Task: estimate the HSE06@PBE result for rutile germanium dioxide in P42/mnm, No. 136.
Answer: theoretical smallest direct gap 3.463 eV
Experimentally, GeO2 (P42/mnm) has a band gap of 4.6 eV (rutile, single crystal, spectroscopic ellipsometry).

Task: estimate the HSE06 hybrid DFT result for alpha-bismuth selenide (+2% biaxial strain in the (0001) plane).
Answer: theoretical smallest direct gap 0.449 eV
Experiment gives unstrained Bi2Se3 (rhombohedral alpha, R-3m) a band gap of 0.35 eV.

Q: What does DFT (PBE) give for the sodium bismuth oxide Na3BiO4 in Cmmm, No. 65 (-2.4% biaxial strain in the (001) plane)?
A: The theoretical smallest direct gap is 0.995 eV.
Experiment gives unstrained Na3BiO4 (monoclinic, P2/c) a band gap of 2.61 eV (powder).

Q: What does TPSS give for rocksalt lithium fluoride?
A: The theoretical smallest direct gap is 9.157 eV.
In experiments on it, the band gap is 13.6 eV (NaCl structure).

Task: estimate the HSE06@PBE result for hexagonal lanthanum oxide in P-3m1, No. 164.
Answer: theoretical smallest direct gap 5.895 eV
When La2O3 (C-form, Ia-3) is measured, the optical gap is 5.6 eV (film, onset of strong absorption, UV absorption edge).

Task: estimate the HSE06@PBE result for the lanthanum yttrium oxide La5YO9 in R3, No. 146 (+1.2% biaxial strain in the (0001) plane).
Answer: theoretical smallest direct gap 5.711 eV

Task: estimate the r2SCAN0 result for ordered Na0.75Li0.25S in P3m1, No. 156 (-2% biaxial strain in the (0001) plane).
Answer: theoretical smallest direct gap 3.184 eV

Q: What does HSEsol give for 8H-silicon carbide (started as P63mc (form 1))?
A: The theoretical smallest direct gap is 3.834 eV.
Experiment gives SiC (3C, F-43m) a smallest direct gap of 6.0 eV (298 K).